When NiZrP2 (space group P4/nmm) is calculated with PBE, the near-Fermi-level density of states (DOS, window half-width ≈ 0.2 eV) is 0.433 states/eV per atom.

When GaAlNP(11-20) (space group P3m1) (5.2 Å thick film) is calculated with RPBE (remark: doubtful: it includes the strain energy of another functional's geometry), the specific surface energy is 0.4 J/m^2.

When the vanadium antimonide V3Sb2 (space group R-3m) is calculated with r2SCAN, the near-Fermi-level density of states (DOS, window half-width ≈ 0.4 eV) is 0.708 states/eV per atom.

We ran PBE on CsCl-type ruthenium aluminide(110) (4.2 Å thick film) and found that its specific surface energy is 2.4 J/m^2.

When a (11-20)-oriented surface of gallium aluminum nitride GaAlN2 (space group P3m1) (9.5 Å thick film) is calculated with PET-OMat-S+D3(BJ) (machine-learned potential), the specific surface energy is 2.4 J/m^2.

We ran MEAM (force field) on CoNi2 (space group C2/m) (remark: without LO-TO splitting) and found that its ω_max(Γ) is 305 cm^-1.

When a sheet of Pt2SSe3 (space group Pm) (1 layer) is calculated with LDA (remark: doubtful), the conduction band minimum below the vacuum level is 4.5 eV.

We ran LDA+U on a neutral Mn vacancy in MnAl2O4 spinel (space group Fd-3m) (28-atom cell) and found that its total spin moment ms of the cell is 4.941 μ_B and its largest local spin magnetic moment μ_spin is 4.329 μ_B.

When the vanadium molybdenum cobalt silicide V3MoCo4Si4 (space group P-43m) is calculated with PBE, the V/N is 13 Å³/atom.

We ran BLYP on a (100)-oriented surface of GaNbO4 (gallium niobate) (space group I-4m2) (7.6 Å thick film) and found that its ionisation energy is 7.0 eV.

We ran PBEsol on a (110)-oriented surface of LaO (lanthanum monoxide) (space group Fm-3m) (3.6 Å thick film) and found that its specific surface energy is 1.4 J/m^2.

When a nanosheet of orthorhombic germanium monosulfide (3L) is calculated with r2SCAN+rVV10, the conduction band minimum below the vacuum level is 3.5 eV. Experimentally, GeS (Pnma) has an electron affinity of 4.11 eV (photoemission ionisation energy minus band gap).

When Mn substituting for Cu in CuAu7 (space group Fm-3m) (1 in 4) is calculated with PBE, the lattice parameter along the a axis is 8.227 Å, the average distance from the dopant site to its 12 nearest neighbors is 2.919 Å and the change in cell volume per atom is 0.455 %.

When HfNb2VO8 (space group Pmmm) is calculated with r2SCAN, the magnetic moment per atom is 0.2 μB/atom.

When Pb4SnS2Se3 (space group R-3m) is calculated with PBE (remark: doubtful: the gap is so narrow that the bands may be inverted), the electron band mass is 0.12 m0.

We ran PBEsol on Pt substituting for Pd in SrPd2Ge2 (space group I4/mmm) (1 in 10) and found that its near-Fermi-level density of states (DOS, window half-width ≈ 0.4 eV) is 0.540 states/eV per atom.

We ran PBE on CrB-type nickel monoboride(001) (8.9 Å thick film) and found that its specific surface energy is 2.5 J/m^2.

When diamond cubic silicon(111) (12.6 Å layer with hydrogen surface passivation) is calculated with PBE, the conduction band minimum below the vacuum level is 3.8 eV.

When intermetallic Fe3CoPdNi(010) (space group Amm2) (5.5 Å thick film) is calculated with r2SCAN (remark: doubtful), the near-Fermi-level density of states (DOS, window half-width ≈ 0.2 eV) is 0.759 states/eV per atom and the spin polarisation near the Fermi level is -68.19 %.

When a nanosheet of SnGeS2Se2 (space group Pm) (2L) is calculated with PBE+D3(BJ), the average distance from each atom to its closest neighbor is 2.525 Å, the z_max − z_min of the atomic positions is 8.905 Å and the average layer spacing d_avg is 5.870 Å.

When As substituting for Se (As_{Se}) (next to 3 Ti) in titanium platinum selenide TiPtSe4 (space group P-3m1) (on 1 of 16 sublattice sites) is calculated with PET-OMAD-S (machine-learned potential) (remark: doubtful: it includes the strain energy of another functional's geometry), the substitution energy E_sub is 1.3 eV.

We ran PBE on a neutral vacancy on the Mn sublattice (V_{Mn}) (next to 8 Mn) in Heusler-type trimanganese silicide (cell size N_atoms = 32) (remark: doubtful: the cells may be in different spin or electronic states, so their differences needn't come from the stated change) and found that its near-Fermi-level density of states (DOS, window half-width ≈ 0.4 eV) is 0.823 states/eV per atom, its spin polarisation near the Fermi level is 11.77 %, its total spin moment ms of the cell is 25.56 μ_B and its largest local spin magnetic moment μ_spin is 2.239 μ_B.

We ran r2SCAN+D3(BJ) on a nanosheet of SnSSe (space group P63mc) (2L) and found that its energy of cleavage is 0.3 J/m^2.

We ran PBEsol on Te substituting for I (Te_{I}) in Ca3PI3 (space group I4132) (on 1 of 12 sublattice sites) and found that its lattice parameter along the a axis is 12.18 Å, its average distance from the dopant site to its 4 nearest neighbors is 3.094 Å and its change in cell volume per atom is -0.194 %.